{"compound": "rhombohedral ordered Ge0.9Si0.1", "space_group": "R3m", "system": "(0001) biaxial strain, ε = +2.4%", "method": "GFN1-xTB (tight binding)", "E(ε) − E(0) [meV per atom]": 11.18, "average of the two in-plane principal stresses (tension taken as positive) [GPa]": 2.957}
{"compound": "Hg2SeTe", "space_group": "R3m", "method": "PBE", "remark": "without LO-TO splitting", "highest-frequency Γ mode without LO–TO splitting [cm-1]": 150}
{"compound": "tetragonal LaScNb2O8", "space_group": "I-4", "system": "under uniaxial strain of +1.5% in the [001] direction", "method": "PBEsol", "hole effective mass (harmonic mean over directions) [m0]": 1.690, "E(ε) − E(0) [meV per atom]": 1.081, "uniaxial tensile stress (negative in compression) [GPa]": 2.152}
{"compound": "tetragonal Fe8Co7Ni", "space_group": "P4/mmm", "system": "under an applied pressure of 9 GPa", "method": "PBE", "ΔV/V_0 [%]": -4.259}
{"compound": "hexagonal W3ReS8", "space_group": "P-6m2", "method": "PBE+D3(BJ)", "V/N [A^3/atom]": 17.3}
{"compound": "hexagonal SrPtSb", "space_group": "P-6m2", "system": "(0001) biaxial strain, ε = +0.75%", "method": "PBE", "V/N [A^3/atom]": 27.8}
{"compound": "PbSnZr2O6", "space_group": "R3m", "method": "PBEsol", "mass density [g/cm^3]": 6.910, "average nearest-neighbor distance [Å]": 2.086, "a-axis lattice constant [Å]": 5.877, "lattice parameter c [Å]": 14.56, "average Sn-site bond length (3 nearest neighbors) [Å]": 2.241}
{"compound": "ZrRuSi", "space_group": "P-62m", "system": "-3% biaxial strain in the (0001) plane", "method": "WC", "theoretical band gap [eV]": 0.00, "measured": "unstrained ZrRuSi (Fe2P type, P-62m): band gap 0 eV (a metal, no gap)"}
{"compound": "W2MoS4Se2", "system": "sheet, +3% biaxial strain in its plane", "method": "PBEsol", "theoretical E_g^dir [eV]": 1.441}
{"compound": "hexagonal zinc telluride (ZnTe)", "space_group": "P63mc", "system": "under uniaxial strain of +1.5% in the [11-20] direction", "method": "HSE06@PBE", "theoretical band gap [eV]": 2.18, "measured": "unstrained ZnTe (F-43m): band gap 2.3 eV (300 K)"}
{"compound": "tetragonal TaPtAl2", "space_group": "I4/mmm", "method": "WC", "V/N [A^3/atom]": 15.6}
{"compound": "delta-WN", "space_group": "P-6m2", "system": "+1.2% uniaxial strain along [1-100]", "method": "PET-MAD-S 1.6 (machine-learned potential)", "lowest q = 0 optical phonon frequency ν_opt (minus sign if imaginary) [cm-1]": 398.5}
{"compound": "trigonal ZrWSi", "space_group": "P3m1", "method": "PBE", "elastic constant C13 [GPa]": 132.1, "elastic constant C33 [GPa]": 235.3, "elastic constant C44 [GPa]": 75.78, "direction-averaged Drude plasma frequency [eV]": 3.866, "ω_p (basal plane) [eV]": 4.211, "c-axis Drude plasma frequency [eV]": 3.062}
{"compound": "monoclinic Rb2MnVF8", "space_group": "P2/c", "method": "r2SCAN", "largest atomic spin magnetic moment [Bohr magnetons]": 3.850}
{"compound": "hexagonal GdH3O3", "method": "MACE-MPA-0 (machine-learned potential)", "V/N [A^3/atom]": 9.2, "measured": "volume 9.00 Å³/atom (diffraction)"}
{"compound": "orthorhombic silicon diphosphide", "space_group": "Pbam", "system": "sheared by +4.5% between the [010] and [001] axes", "method": "HSE06@PBE", "theoretical band gap [eV]": 1.84, "measured": "unstrained SiP2 (Pbam): optical gap 1.89 eV (300 K, optical absorption)"}
{"compound": "hexagonal ordered Ni2Ge0.5Si0.5", "space_group": "P-6m2", "system": "under an applied pressure of 2.5 GPa", "method": "PET-MAD-S 1.6 (machine-learned potential)", "V/N [A^3/atom]": 10.9}
{"compound": "cubic VRuSb", "space_group": "F-43m", "system": "in the NbRuSb lattice", "method": "LDA+SOC", "G_VRH [GPa]": 40.78, "VRH Young's modulus [GPa]": 110.7, "elastic constant C11 [GPa]": 196.2, "elastic constant C12 [GPa]": 95.92, "elastic constant C44 [GPa]": 35.50, "ν (Hill average)": 0.357}
{"compound": "Ge2Si", "space_group": "I-4m2", "system": "+1% biaxial strain in the (001) plane", "method": "MACE-MPA-0 (machine-learned potential)", "E(ε) − E(0) [meV per atom]": 1.631, "average of the two in-plane principal stresses (tension taken as positive) [GPa]": 1.167}
{"compound": "orthorhombic In6P5As", "space_group": "C222", "system": "(001) biaxial strain, ε = -2.4%", "method": "GFN1-xTB (tight binding)", "E(ε) − E(0) [meV per atom]": 7.176, "average of the two in-plane principal stresses (tension taken as positive) [GPa]": -1.819}
{"compound": "Zn2ZrTiO6", "space_group": "R3", "system": "on the lattice of Cd2ZrTiO6", "method": "PBEsol", "average nearest-neighbor distance [Å]": 1.921, "average Zn-site bond length (3 nearest neighbors) [Å]": 1.968}
{"compound": "cubic indium monosulfide (InS)", "space_group": "Fm-3m", "method": "r2SCAN", "V/N [A^3/atom]": 22.4, "measured": "InS (Pnnm): volume 23.29 Å³/atom (diffraction)"}
{"compound": "tetragonal niobium dioxide (NbO2)", "space_group": "I41/amd", "method": "revTPSS", "remark": "doubtful: it includes the strain energy of another functional's geometry", "formation energy per atom [eV atom⁻¹]": -2.49, "measured": "NbO2 (I41/a): formation enthalpy -194 kcal/mol (298 K)"}
{"compound": "cubic ordered CdTe0.75Se0.25", "space_group": "P-43m", "system": "(111) biaxial strain, ε = -0.5%", "method": "SevenNet-l3i5 (machine-learned potential)", "V/N [A^3/atom]": 34.6}